Compound; Space group; System; measured; Method; Remark; Top optical phonon [cm-1]
rutile tin(IV) oxide; P4_2/mnm, No. 136; -; highest zone-centre phonon = 782 cm⁻¹ (rutile, single crystal, B2g, Raman active); PBE; without LO-TO splitting; 707
KBaSnNbO6; F-43m; -; -; PBEsol; without LO-TO splitting; 815
rock-salt ScN; Fm-3m; -; ScN (Fm-3m): highest zone-centre phonon = 340.7 cm⁻¹ (film, spectroscopic ellipsometry); rSCAN; without LO-TO splitting; 319
Pb2ZrTiO6; P4mm; -3% uniaxial strain along [110]; -; PBEsol; without LO-TO splitting; 789
ordered W0.25Mo0.75N; C2/m, No. 12; -; -; PBE; without LO-TO splitting; 605
In2SbBi; P4mm, No. 99; -; -; LDA; without LO-TO splitting; 139
RbPbBr2I; P4/mmm, No. 123; -; -; PBE; without LO-TO splitting; 86
ordered W0.5Mo0.5S2; -; atomically thin sheet; -; PBEsol; without LO-TO splitting; 460
InAlO3; R32, No. 155; +2.25% [0001] uniaxial strain; -; PBEsol; without LO-TO splitting; 661
TaNbS5; P21/m; -; -; MACE-MPA-0 (machine-learned potential); "doubtful: it relaxed to a cell whose proportions differ from the given one's by over 8%; without LO-TO splitting"; 513
GeSi2; P-3m1, No. 164; -; -; r²SCAN; without LO-TO splitting; 498
Sn5Te4; I4/mmm, No. 139; -; -; PBEsol; "doubtful: it relaxed to a cell whose proportions differ from the given one's by over 8%; without LO-TO splitting"; 120
tiemannite (mercury(II) selenide); -; biaxially strained by +1.2% in the (111) plane; unstrained HgSe (F-43m): highest zone-centre phonon = 133 cm⁻¹ (90 K, Raman scattering); r²SCAN; without LO-TO splitting; 113
gallium(III) antimonide; -; (001) plane strained biaxially by +3%, remaining dimensions unchanged; GaSb (F-43m): highest zone-centre phonon = 226 cm⁻¹ (by Raman scattering, on a bulk sample); PBE; without LO-TO splitting; 202
AgAuS; Cmcm, No. 63; -; -; SevenNet-0 (machine-learned potential); without LO-TO splitting; 227
Hf8Al4CN3; P-3m1, No. 164; -; -; SevenNet-l3i5 (machine-learned potential); without LO-TO splitting; 532
hexagonal InGaO3; P63/mmc; +1.5% uniaxial strain along [0001]; -; PBEsol; without LO-TO splitting; 629
NaAgO; F-43m, No. 216; -; -; PBEsol; without LO-TO splitting; 244
Nb7V; P2/m, No. 10; -; -; PET-OMAD-S (machine-learned potential); without LO-TO splitting; 198
hcp elemental manganese; -; -; -; PBE; without LO-TO splitting; 136
ZrMoN2; P-3m1, No. 164; -; -; SevenNet-l3i5 (machine-learned potential); without LO-TO splitting; 404
Zn2SeTe; R3m; +0.5% biaxial strain in the (0001) plane; -; Stillinger-Weber (force field); without LO-TO splitting; 312
BeCd2HgS4; Pmm2; -; -; PBEsol; without LO-TO splitting; 522
In3PAs2; I-4m2, No. 119; biaxially strained by -1.5% in the (001) plane; -; SevenNet-l3i5 (machine-learned potential); without LO-TO splitting; 315
titanium(IV) oxide; P3_221, No. 154; biaxially strained by +0.8% in the (0001) plane; unstrained TiO2 (rutile, P42/mnm): highest zone-centre phonon = 826 cm⁻¹ (B2g, highest Raman-active mode); GFN1-xTB (tight binding); without LO-TO splitting; 832
wurtzite indium monoantimonide; P6_3mc, No. 186; biaxially strained by +0.5% in the (11-20) plane; unstrained InSb (F-43m): highest zone-centre phonon = 184.8 cm⁻¹; PBE; without LO-TO splitting; 165
B2AlP2As; P3m1, No. 156; +1.2% [0001] uniaxial strain; -; PBE+D3; without LO-TO splitting; 738
HgZn; P4/mmm; -; -; r²SCAN; without LO-TO splitting; 90
HfWTi2O8; Pmm2; -; -; PET-MAD-S 1.6 (machine-learned potential); without LO-TO splitting; 936
Ga7N4As3; R3m, No. 160; -; -; PET-OMAD-S (machine-learned potential); without LO-TO splitting; 608
delta-tantalum(III) nitride; Fm-3m, No. 225; -; -; MACE-MPA-0 (machine-learned potential); without LO-TO splitting; 266
Te2Se7; P1, No. 1; -; -; PET-OMAD-S (machine-learned potential); without LO-TO splitting; 214